Computed values

HgZnS2 [P63mc] was studied in PBE+D3(BJ) (remark: without LO-TO splitting), where its highest optical phonon frequency at Γ equals 333 1/cm.
Within SevenNet-l3i5 (machine-learned potential), CdZnSi2O6 [R3] (remark: without LO-TO splitting) is found to have a highest optical phonon frequency at Γ of 746 1/cm.
calcite-type CdCO3 was studied in RPBE (remark: without LO-TO splitting), where its highest optical phonon frequency at Γ equals 1346 1/cm. Measurements on it find a highest zone-centre phonon of 1393 cm⁻¹ (powder, Raman at ambient conditions).
KCdSb [P4/nmm] (-2% biaxial strain parallel to (001)) was studied in PBEsol (remark: without LO-TO splitting), where its highest optical phonon frequency at Γ equals 151 1/cm.
ordered HgSe0.5Te0.5 [R3m] was studied in r2SCAN (remark: without LO-TO splitting), where its highest optical phonon frequency at Γ equals 158 1/cm.
wurtzite GaAs was studied in PBEsol (remark: without LO-TO splitting), where its highest optical phonon frequency at Γ equals 264 1/cm. In the lab, GaAs (P63mc) shows a highest zone-centre phonon of 267 cm⁻¹ (nanostructure, Raman scattering at room temperature).
Within PBEsol, ZnTe (+1% biaxial strain parallel to (110)) (remark: without LO-TO splitting) is found to have a highest optical phonon frequency at Γ of 178 1/cm. Experimentally, unstrained ZnTe (zinc blende, F-43m) has a highest zone-centre phonon of 177 cm⁻¹ (single crystal, 300 K, off-resonance Raman).
Within SevenNet-l3i5 (machine-learned potential), NaLaHf2O6 [I-42m] (remark: without LO-TO splitting) is found to have a highest optical phonon frequency at Γ of 801 1/cm.
Within PBEsol, zinc-blende InP [F-43m] (-0.5% uniaxial strain along [110]) (remark: without LO-TO splitting) is found to have a highest optical phonon frequency at Γ of 297 1/cm. In experiments on unstrained InP (zinc blende (B3), F-43m), the highest zone-centre phonon is 306.9 cm⁻¹ (confocal micro-Raman).
Within PET-OMAD-S (machine-learned potential), InScN2 [P-4m2] (remark: without LO-TO splitting) is found to have a highest optical phonon frequency at Γ of 586 1/cm.
Within PBE, ordered MgS0.5Se0.5 [P3m1] (at 1 gigapascals) (remark: without LO-TO splitting) is found to have a highest optical phonon frequency at Γ of 332 1/cm.
TaMoS4 [P-6m2] (-1% biaxial strain parallel to (0001)) was studied in PBE+D3(BJ) (remark: without LO-TO splitting), where its highest optical phonon frequency at Γ equals 453 1/cm.
YSc2GaN4 [I-4m2] was studied in PET-OMat-S+D3(BJ) (machine-learned potential) (remark: without LO-TO splitting), where its highest optical phonon frequency at Γ equals 598 1/cm.
Within PET-MAD-S 1.6 (machine-learned potential), Sn2SiC2 [R3m] (remark: without LO-TO splitting) is found to have a highest optical phonon frequency at Γ of 1158 1/cm.
Within PBE, H2HfWO6 [R-3] (remark: without LO-TO splitting) is found to have a highest optical phonon frequency at Γ of 1277 1/cm.
Al2NP [P3m1] was studied in PBEsol (remark: without LO-TO splitting), where its highest optical phonon frequency at Γ equals 645 1/cm.
SnPbGe2 [Pmm2] (-2.4% biaxial strain in the (100) plane) was studied in r2SCAN (remark: without LO-TO splitting), where its highest optical phonon frequency at Γ equals 229 1/cm.
Na3LiZn2S4 [Imm2] was studied in MACE-MPA-0 (machine-learned potential) (remark: without LO-TO splitting), where its highest optical phonon frequency at Γ equals 467 1/cm.
CsCl-type TlBr was studied in PBEsol (remark: without LO-TO splitting), where its highest optical phonon frequency at Γ equals 40 1/cm. Experiment gives it a zone-centre TO phonon of 43 cm⁻¹ (table mostly at 300 K).
Within SevenNet-0 (machine-learned potential), As2TaOsO8 [I-4] (remark: without LO-TO splitting) is found to have a highest optical phonon frequency at Γ of 750 1/cm.
PdNi3Si8 [Cmmm] was studied in SevenNet-0 (machine-learned potential) (remark: without LO-TO splitting), where its highest optical phonon frequency at Γ equals 328 1/cm.
AgAsS2 [R-3m] was studied in PBE+D3(BJ) (remark: without LO-TO splitting), where its highest optical phonon frequency at Γ equals 269 1/cm.
Within MACE-MPA-0 (machine-learned potential), InScO3 [R3] (remark: without LO-TO splitting) is found to have a highest optical phonon frequency at Γ of 587 1/cm.
Within PET-MAD-S 1.6+D3(BJ) (machine-learned potential), ordered In0.5Al0.5Sb [P-4m2] (under uniaxial strain of +1.6% in the [001] direction) (remark: without LO-TO splitting) is found to have a highest optical phonon frequency at Γ of 314 1/cm.
TlGaTe2 [I4/mcm] (under uniaxial strain of -1.5% in the [001] direction) was studied in MACE-MPA-0 (machine-learned potential) (remark: without LO-TO splitting), where its highest optical phonon frequency at Γ equals 206 1/cm.
Within PBEsol, a sheet of Pd5AlI2 (+1.5% uniaxial strain in its plane, at right angles to a shortest lattice vector) (remark: without LO-TO splitting) is found to have a highest optical phonon frequency at Γ of 266 1/cm.
Sn3Se2Te [P-3m1] was studied in PBEsol (remark: without LO-TO splitting), where its highest optical phonon frequency at Γ equals 152 1/cm.
rorisite (CaFCl) [P4/nmm] was studied in r2SCAN (remark: without LO-TO splitting), where its highest optical phonon frequency at Γ equals 351 1/cm.
Within PBE, InGaNAs [R3m] (remark: without LO-TO splitting) is found to have a highest optical phonon frequency at Γ of 522 1/cm.
Mg2Zn2SSe3 [P3m1] (-1% biaxial strain parallel to (0001)) was studied in PBEsol (remark: without LO-TO splitting), where its highest optical phonon frequency at Γ equals 345 1/cm.
Within r2SCAN, CaTiO3 [P4mm] (remark: without LO-TO splitting) is found to have a highest optical phonon frequency at Γ of 663 1/cm.
InAlN2 [Cm] (+0.8% biaxial strain in the (001) plane) was studied in PBEsol (remark: without LO-TO splitting), where its highest optical phonon frequency at Γ equals 747 1/cm.